Simulation summary

| Formula | Symmetry | System | lab value | Method | Remark | Computed band gap [eV] |
|---|---|---|---|---|---|---|
| Bi0.75Gd1.25Sn2O7 | No. 227 | substitutionally disordered alloy | - | hybrid DFT (HSE06) | The cell didn't keep the structure that is given, since the atoms of one kind of site moved 0.17 Å together, so its values are those of a distorted form | 4.44 |
| Ge0.743Pb0.257Te | R3m | random alloy | - | hybrid DFT (HSE06) | - | 0.94 |
| zinc-blende MgTe | - | - | band gap 3.6 eV | r²SCAN+rVV10 | - | 3.10 |
| Cu1 O15 V6 | No. 2 | - | - | DFT (r2SCAN) | - | 0.00 |
| Al0.25B0.75N | No. 194 | substitutionally disordered alloy | - | hybrid DFT (HSE06) | The cell didn't keep the structure that is given, since its atoms moved up to 1.1 Å from their sites, so its values are those of a distorted form | 3.92 |
| Gd1.5Lu0.5O3 | No. 206 | substitutionally disordered alloy | - | hybrid DFT (HSE06) | - | 5.18 |
| Ag6 Bi1 F12 | No. 2 | - | - | DFT (r2SCAN) | - | 0.26 |
| Ga2Si2O7 | P21/c | - | - | DFT (r2SCAN) | - | 4.62 |
| BiInS2 | C2/c | - | - | r²SCAN+rVV10 | - | 0.00 |
| La3 Nb1 O7 | No. 62 | - | La3 Nb1 O7 (phase not stated): band gap 3.9 eV (powder) | DFT (r2SCAN) | - | 3.46 |
| orthorhombic CaTa2O6 | - | - | CaTa2O6 (phase not stated): band gap 4.0 eV | DFT (r2SCAN) | - | 4.09 |
| Zn0.375Mg0.625V2O4 | I41/a | random alloy | - | hybrid DFT (HSE06) | - | 2.79 |
| CuAl0.65In0.35Te2 | No. 122 | substitutionally disordered alloy | - | hybrid DFT (HSE06) | - | 1.73 |
| CaSn0.875V0.125O3 | No. 62 | substitutionally disordered alloy | - | hybrid DFT (HSE06) | - | 2.90 |
| ZrSe1.5Te1.5 | No. 11 | substitutionally disordered alloy | - | hybrid DFT (HSE06) | - | 0.26 |
| PtS0.514Se1.486 | No. 164 | substitutionally disordered alloy | - | hybrid DFT (HSE06) | - | 0.38 |
| Mg0.875Zn0.125GeAs2 | No. 122 | substitutionally disordered alloy | - | hybrid DFT (HSE06) | - | 1.39 |
| Y0.667In5.333WO12 | R-3 | random alloy | - | hybrid DFT (HSE06) | - | 3.80 |
| Ba0.75Sr0.25WO4 | No. 88 | substitutionally disordered alloy | - | hybrid DFT (HSE06) | - | 6.29 |
| N4 O8 Zr7 | No. 2 | - | - | DFT (r2SCAN) | - | 3.08 |
| Pt0.25Sn0.75O2 | No. 136 | substitutionally disordered alloy | - | hybrid DFT (HSE06) | - | 2.71 |
| Zr0.1Ti0.9S3 | No. 11 | substitutionally disordered alloy | - | hybrid DFT (HSE06) | - | 1.17 |
| Cu2 Mg1 Y1 | No. 194 | - | - | DFT (r2SCAN) | - | 0.00 |
| BaSrCuO3 | No. 71 | substitutionally disordered alloy | - | hybrid DFT (HSE06) | - | 2.78 |